Compound & Space group & Case & Functional & Volume [Å³ per atom] & measured \\
\hline
tetragonal NaNb$_3$Au$_2$ & P4/mmm & - & r2SCAN meta-GGA & 19 & - \\
hexagonal BaNi$_2$Zn$_3$In$_6$ & P6/mmm & - & DFT (PBEsol) & 20 & - \\
tetragonal BaAu$_2$Sn$_2$ & P4/nmm & - & r2SCAN meta-GGA & 26 & volume 25.76 Å³/atom (273 K, diffraction) \\
rhombohedral ordered Hg$_{0.5}$Cd$_{0.5}$S & R$\bar{3}$m & - & r2SCAN+rVV10 & 26 & - \\
trigonal HfBe$_2$Ge$_2$ & P$\bar{3}$m1 & - & r2SCAN meta-GGA & 15 & - \\
cubic LuPt & Pm$\bar{3}$m & - & DFT (PBEsol) & 19 & - \\
In2Al2AsP3 & Pc & - & r2SCAN meta-GGA & 24 & - \\
LuO$_{9}$P$_{3}$ & #20 & - & r2SCAN meta-GGA & 12 & LuO9P3 (Cc): volume 14.19 Å³/atom (293 K, diffraction) \\
orthorhombic PtSi$_2$As$_2$ & Pmmn & - & r2SCAN meta-GGA & 21 & - \\
orthorhombic Cs$_2$MoO$_2$F$_4$ & Imm2 & - & r2SCAN meta-GGA & 21 & - \\
Ga2ICl7 & C2 & - & r2SCAN+rVV10 & 30 & - \\
Th5P6 & C2/m & - & r2SCAN meta-GGA & 28 & - \\
LiNbSi2O7·3H2O & P1 & - & r2SCAN meta-GGA & 10 & - \\
Li2TbN2 & I4/mmm & - & r2SCAN meta-GGA & 10 & - \\
tetragonal Pd$_3$Pb & I4/mmm & - & r2SCAN meta-GGA & 17 & Pd3Pb (Pm-3m): volume 16.16 Å³/atom (diffraction) \\
rhombohedral Hf$_2$S$_3$ & R3m & - & r2SCAN meta-GGA & 21 & - \\
layered perovskite Sr$_2$MoO$_4$ & - & - & r2SCAN meta-GGA & 14 & - \\
beta-Sn & I41/amd & - & r2SCAN meta-GGA & 28 & volume 27.05 Å³/atom (diffraction) \\
RaBaPt2 & P-6m2 & - & DFT (PBEsol) & 30 & - \\
Cs2Nb3ReO12 & R3m & no spin & r2SCAN meta-GGA & 16 & - \\
trigonal BaZn$_2$P$_2$ & P$\bar{3}$m1 & - & r2SCAN meta-GGA & 22 & BaZn2P2 (I4/mmm): volume 21.37 Å³/atom (diffraction) \\
monoclinic RbGaSe$_2$ & C2 & - & r2SCAN meta-GGA & 30 & - \\
In2GaAsTe3 & Pmm2 & - & HSE06 hybrid DFT & 33 & - \\
rhombohedral AlSbF$_6$ & R$\bar{3}$ & - & r2SCAN meta-GGA & 14 & - \\